DFT results

According to r2SCAN, TiTc₂Al in Fm-3m, No. 225 has a magnetization M of 0.00 μB per atom. According to r2SCAN+rVV10, BaZn₂GeAs in I4mm, No. 107 has a calculated density of 6.10 g/cc, an energy above the convex hull of competing phases of 99 meV per atom, an E_coh of 3.10 eV/atom and an electronic density of states at the Fermi level N(E_F) of 0.28 per eV per atom. At the r2SCAN level, CsBa2Ta3O10 in P4/mmm shows a formation energy of -3.17 eV/atom. At the the learned potential PET-MAD level, ScHfAl in P6₃/mmc, No. 194 shows an energy of the lowest competing structure found in a search relative to this crystal of 19 meV per atom. At the r2SCAN+rVV10 level, Pb₄HgS₅ in Amm2, No. 38 shows an atomic volume of 26.3 Å³ per atom. According to HSE06, CsSrCrUO₆ in F-43m, No. 216 has a calculated smallest direct gap of 3.29 eV and a calculated density of 7.22 g/cc. At the r2SCAN level, SrLa2Ti2O7 in I4/mmm (remark: the magnetic order is undecided) shows a maximum on-site magnetic moment of 0.42 Bohr magnetons, a μ_0M of 0.00 T, a magnitude of the spin polarization at the Fermi level of 0.0 % and a lowest energy among non-FM spin configurations, referenced to FM of -1 meV per magnetic atom. At the HSE06 level, Mg₄SiP₄ in P-43m, No. 215 shows a calculated E_gap of 0.09 eV. At the r2SCAN level, β-silver molybdate shows a formation energy of -1.32 eV/atom. In experiments on it, the formation enthalpy is -200.5 kcal/mol (298 K). According to PBE, orthorhombic copper zinc silicon sulfide has a formation energy of -0.56 eV/atom. According to r2SCAN, OsV2O6 in P21 has a calculated density of 7.14 g/cc, an E_coh of 5.95 eV/atom and an electronic density of states at the Fermi level N(E_F) of 0.239 per eV per atom. At the PBE level, silver telluride in P2₁2₁2₁, No. 19 shows an atomic volume of 26.3 Å³ per atom. Measurements on Ag2Te (P21/c) find a volume of 22.61 Å³/atom (diffraction). At the r2SCAN+rVV10 level, Rb₃Sb₇ in R3, No. 146 shows an atomic volume of 47.9 Å³ per atom. At the r2SCAN level, zircon-type LuPO4 in I41/amd shows a calculated density of 6.52 g/cc, an energy above the convex hull of competing phases of -177 meV per atom and an E_coh of 6.44 eV/atom. In experiments on LuPO4 (I41/amd), the density is 6.53 g/cm³. At the r2SCAN level, Ti₂MnSi₂ in P4/mbm, No. 127 shows a calculated E_gap of 0.00 eV. According to r2SCAN+U, Na₃Fe₂O₅ in P-1, No. 2 has an atomic volume of 11.0 Å³ per atom. At the r2SCAN+U level, Li₂AlMoO₄ in P4₁22, No. 91 shows a magnetization M of 0.00 μB per atom. At the r2SCAN+U level, Cs₂Fe(SO₄)F₂ in P2₁, No. 4 shows a magnetization M of 0.00 μB per atom. According to PBE, Gd₆ZnAl₃ in Cmm2, No. 35 has a calculated density of 6.87 g/cc, an energy above the convex hull of competing phases of 14 meV per atom, an E_coh of 3.67 eV/atom and an electronic density of states at the Fermi level N(E_F) of 1.25 per eV per atom. At the PBE level, Ho4OsBr4 in C2/c (remark: 4f levels left out) shows a calculated E_gap of 0.70 eV. At the r2SCAN+rVV10 level, potassium arsenide in P6₃/mmc, No. 194 shows an atomic volume of 36.4 Å³ per atom. In experiments on it, the volume is 36.99 Å³/atom (diffraction). At the r2SCAN+D4 level, SBr₂·H₂O in P2₁, No. 4 shows a formation energy of -0.47 eV/atom. At the PBE level, potassium tetraselenoantimonate in R3c, No. 161 shows a calculated density of 3.38 g/cc, an energy above the convex hull of competing phases of -9 meV per atom and an E_coh of 2.84 eV/atom. At the r2SCAN+rVV10 level, α-bismuth monobromide in C2/m, No. 12 shows a calculated density of 6.92 g/cc, an energy above the convex hull of competing phases of 14 meV per atom and an E_coh of 2.54 eV/atom. According to r2SCAN, CaLaNi₂Sb₂ in P6₃/mmc, No. 194 has a calculated density of 6.41 g/cc, an energy above the convex hull of competing phases of 45 meV per atom, an E_coh of 4.25 eV/atom and an electronic density of states at the Fermi level N(E_F) of 0.45 per eV per atom. According to r2SCAN+rVV10, Ge₂SiO₆ in P2/m, No. 10 has an atomic volume of 9.7 Å³ per atom. According to r2SCAN+U, LiFeF₄ in Immm, No. 71 has a formation energy of -2.75 eV/atom. At the r2SCAN+rVV10 level, FeRuSb in F-43m, No. 216 shows a formation energy of 0.01 eV/atom. According to r2SCAN, calcite-type iron borate has a magnetization M of 0.00 μB per atom. At the HSE06 level, CsCu₂I₃ in Cmcm, No. 63 shows a calculated E_gap of 3.21 eV. At the HSE06 level, manganese tetrafluoride in P-1, No. 2 shows a calculated E_gap of 3.05 eV. At the r2SCAN level, U₂V in P6/mmm, No. 191 shows a formation energy of -0.09 eV/atom.